| Compound | Symmetry | Case | measured | Theory | Remark | Result |
|---|---|---|---|---|---|---|
| Sc4GaC2Pb | P-6m2 | - | - | DFT (LDA) | doubtful: it includes the strain energy of another functional's geometry | formation energy per atom -0.63 eV atom⁻¹ |
| Se₂Zr | - | ultrathin sheet | - | DFT-PBEsol | - | E_vac − E_VBM 5.53 eV |
| AgAuSnO2 | C2/c | - | - | DFT-r2SCAN | - | mean atomic volume 16.9 Å³ per atom |
| trigonal HfS₆SnZr | P3m1, #156 | - | - | rev-vdW-DF2 | - | average electron effective mass 0.54 mₑ |
| monoclinic Ag₃Cu₅ | P2/m, #10 | - | - | DFT-r2SCAN | - | shortest Ag–X distance (X in the first shell) 2.611 Å; maximum first-shell bond length around silver 2.780 Å |
| trigonal Al₆CoCu₂Ir | P3̄m1, #164 | P3̄m1 site ordering, fraction of unlike pairs = 0% | - | DFT-r2SCAN | - | mean atomic volume 14.6 Å³ per atom |
| tetragonal BrCl₅Cs₂Pb | I4mm, #107 | - | - | DFT-HSE06 | doubtful | hole conductivity effective mass (directional harmonic mean) 1.679 mₑ |
| trigonal ordered MoSe₀.₂₅Te₁.₇₅ | P3m1, #156 | biaxially strained by -1.2% in the (0001) plane | - | rev-vdW-DF2 | doubtful: two programs disagree under rev-vdW-DF2 | hole conductivity effective mass (directional harmonic mean) 1.930 mₑ |
| tetragonal AlMgScTe₄ | I4̄, #82 | uniaxially strained by -1% along [110] | - | DFT-PBEsol | - | mean atomic volume 33.2 Å³ per atom |
| monoclinic PdTe₅ | C2/m, #12 | biaxially strained by +1% in the (001) plane | - | DFT-r2SCAN | - | computed band gap 0.00 eV |
| tetragonal CdCu₂GeTe₄ | I4̄2m, #121 | - | - | DFT-HSE06 | - | computed band gap 0.75 eV |
| monoclinic ordered WSe₁.₂₅Te₀.₇₅ | Cm, #8 | uniaxially strained by +3.6% along [010] | - | rev-vdW-DF2 | - | hole conductivity effective mass (directional harmonic mean) 0.975 mₑ; E(ε) − E(0) 12.64 meV per atom; applied uniaxial stress (σ > 0 for tension) 4.814 GPa |
| monoclinic Ta₄W₅ | C2/m, #12 | constrained to the V₄W₅ lattice | - | SOGGA11 | - | density of states N(E) averaged over approximately EF ± 0.2 eV 0.425 states/eV per atom |
| rhombohedral Hg₃SSe₄Zn₂ | R3m, #160 | - | - | MACE-MPA-0 (machine-learned potential) | - | B0 44 GPa |
| InGa2 | I4/mmm | - | - | DFT-r2SCAN | - | C44 4.19 GPa |
| rhombohedral CuInO₆Si₂ | R3, #146 | - | - | DFT-r2SCAN | - | formation energy per atom -2.19 eV atom⁻¹ |
| Zr2BiSb3 | Fmm2 | - | - | MACE-MPA-0 (machine-learned potential) | - | min. optical phonon freq. at Γ (imag. as negative) 28.10 1/cm |
| tetragonal OsTa₅ | P4/mmm, #123 | - | - | DFT-r2SCAN | - | mean atomic volume 17.3 Å³ per atom |
| trigonal CuIn₂ | P3̄m1, #164 | - | - | DFT-r2SCAN | - | mean atomic volume 21.1 Å³ per atom |
| rhombohedral Al₃As₄In₅Sb₄ | R3m, #160 | - | - | DFT-r2SCAN | - | mean atomic volume 29.6 Å³ per atom |
| CdIn2GeBi4 | I-42m | - | - | DFT-r2SCAN | - | density 7.076 g/cm3; average distance from each atom to its closest neighbor 2.822 Å; cell length a 6.692 Å; c-axis lattice parameter 13.11 Å; average of the 4 shortest interatomic distances from the Bi site 2.879 Å |
| orthorhombic CuO₃Sc | Pbcm, #57 | - | - | DFT-HSE06 | - | computed band gap 2.40 eV |
| monoclinic Al₂BiO₅ | C2/c, #15 | constrained to the In₂BiO₅ lattice | - | DFT-r2SCAN | - | average distance from each atom to its closest neighbor 2.029 Å; average of the 6 shortest interatomic distances from the Al site 2.118 Å |
| rhombohedral ClNa | R3m, #160 | biaxially strained by -3% in the (112̄0) plane | unstrained ClNa (Fm-3m): band gap 8.75 eV (at an uncertain temperature) | DFT-r2SCAN | - | computed band gap 5.47 eV |